formula & space group & case & observed & theory & remark & theoretical band gap [eV] \\
\hline
K2NiF4-type dicalcium silicate & - & - & - & HSE & - & 6.15 \\
Li2BaTiO4 & I-42m & - & - & HSE & - & 6.14 \\
Ag2CdGeTe2Se2 & C2 & under biaxial strain of +0.75% in the (100) plane & - & MS2 & doubtful: the gap is so narrow that the bands may be crossed or inverted & 0.14 \\
Cu2Au & Cmcm & - & - & HSE & - & 0.00 \\
zinc-blende BeSe & F-43m & - & band gap = 4.2 eV & GGA-PBEsol & - & 2.46 \\
HfZrTiTeSe5 & P1 & on the lattice of HfZrTiTeS5 & - & r²SCAN & - & 0.00 \\
IrCu7 & Fm-3m & - & - & MS2 & - & 0.00 \\
B4CO4 & I-4 & - & - & GW (G0W0@HSE06) & - & 8.25 \\
Hf2Zr3Ga & P4/mmm & - & - & DFT-LDA & - & 0.00 \\
Al3PAs2 & P3m1 & uniaxial [1-100] strain of +2%, laterally clamped & - & rev-vdW-DF2 & - & 1.33 \\
La6MoO12 & R-3 & - & - & optB88-vdW & - & 2.49 \\
CoAu5 & Cmmm & - & - & HSE & not the ground state & 0.00 \\
ordered Sn0.25Ge1.75C & P3m1 & -0.5% [11-20] uniaxial strain & - & MS-B86bl & - & 0.00 \\
In4AsPSb2 & Cm & - & - & HSE & - & 0.33 \\
MoNi3Zn2 & P4/mmm & - & - & AM05 & - & 0.00 \\
Ag2Ga2TeSe3 & C2 & - & - & GW (G0W0@r2SCAN) & - & 1.35 \\
palladium(II) selenide (PdSe) & P4_2/mmc & at 6 GPa & PdSe (B34, P42/m): band gap = 0.2 eV (polycrystal, thermal gap, n-type) & r²SCAN & - & 0.00 \\
WRh2Al & I4/mmm & - & - & HISS & - & 0.00 \\
hafnium germanate (HfGeO4) & Cmmm & under biaxial strain of +1% in the (001) plane & - & DD-r2SCANH & - & 4.15 \\
Li2O & Pnma & +0.8% uniaxial strain along [100] & unstrained Li2O (Fm-3m): optical gap = 6.6 eV (optical absorption) & HSE & - & 7.54 \\
IrGaS & Pmn2_1 & - & - & HSE & - & 1.31 \\
Mo2Si3C5 & R3m & -0.5% [0001] uniaxial strain & - & HSE & - & 0.00 \\
LiMgZrAu & F-43m & - & - & evGW0@PBEsol & - & 0.63 \\
BaPdSi2 & R-3m & - & - & HSE & - & 0.00 \\